LiNbSO (space group Imm2); PBE; theoretical density 3.885 g/cm³; avg. NN distance r_NN 2.111 Å; unit-cell parameter a 7.147 Å; b 7.364 Å; cell length c 9.610 Å
Pb2GeSiO8 (space group Pmmm); PBE; theoretical density 7.627 g/cm³; avg. NN distance r_NN 1.921 Å; unit-cell parameter a 3.124 Å; b 6.608 Å; cell length c 6.782 Å; average Pb-site bond length (6 nearest neighbors) 2.175 Å
GeZnTe2 (space group I4/mcm); PBEsol; theoretical density 6.578 g/cm³; avg. NN distance r_NN 2.843 Å; unit-cell parameter a 7.667 Å; cell length c 6.754 Å; average Ge-site bond length (4 nearest neighbors) 2.708 Å
AlYO3 (space group P3m1); PBEsol; theoretical density 4.606 g/cm³; avg. NN distance r_NN 1.964 Å; unit-cell parameter a 3.316 Å; cell length c 6.203 Å; average Al-site bond length (7 nearest neighbors) 2.316 Å [lab value: AlYO3 (perovskite, Pnma): density 5.35 g/cm³ (from unit-cell volume)]
FeVO4 (space group Cmmm); PBEsol; theoretical density 5.178 g/cm³; avg. NN distance r_NN 1.870 Å; unit-cell parameter a 6.276 Å; b 6.313 Å; cell length c 2.764 Å; average Fe-site bond length (6 nearest neighbors) 1.869 Å [lab value: FeVO4 (P-1): density 3.68 g/cm³]
Fe2PtPd (space group Pmmm); PBEsol; theoretical density 12.88 g/cm³; avg. NN distance r_NN 2.648 Å; unit-cell parameter a 2.679 Å; b 3.708 Å; cell length c 5.362 Å; average Pd-site bond length (12 nearest neighbors) 2.665 Å
BaTiS3 (space group P4mm); PBEsol; theoretical density 4.297 g/cm³; avg. NN distance r_NN 2.534 Å; unit-cell parameter a 4.759 Å; cell length c 4.800 Å; shortest Ti nearest-neighbor distance 2.273 Å
Ba2ScNbO6 (space group Amm2); PBE; theoretical density 5.774 g/cm³; avg. NN distance r_NN 2.151 Å; unit-cell parameter a 8.322 Å; b 5.916 Å; cell length c 5.942 Å; average Sc-site bond length (6 nearest neighbors) 2.140 Å
Bi2TiAlO6 (space group P4/mmm); PBE; theoretical density 8.302 g/cm³; avg. NN distance r_NN 2.074 Å; unit-cell parameter a 3.897 Å; cell length c 7.757 Å; average Ti-site bond length (6 nearest neighbors) 1.963 Å
rock-salt LaSe (space group Fm-3m); PBEsol; theoretical density 6.626 g/cm³; avg. NN distance r_NN 3.011 Å; unit-cell parameter a 6.022 Å; average Se-site bond length (6 nearest neighbors) 3.011 Å [lab value: a = 6.063 Å (X-ray diffraction)]
Ag; PBEsol; theoretical density 10.77 g/cm³; avg. NN distance r_NN 2.866 Å; unit-cell parameter a 4.053 Å; average Ag-site bond length (12 nearest neighbors) 2.866 Å [lab value: density 10.5 g/cm³ (pure), a = 4.09 Å (fcc, in calcined multiphase oxide composite powder, XRD Rietveld refinement)]
BaSnHf2O6 (space group P4/mmm); PBEsol; theoretical density 8.329 g/cm³; avg. NN distance r_NN 2.232 Å; unit-cell parameter a 4.135 Å; cell length c 8.266 Å; average Hf-site bond length (6 nearest neighbors) 2.067 Å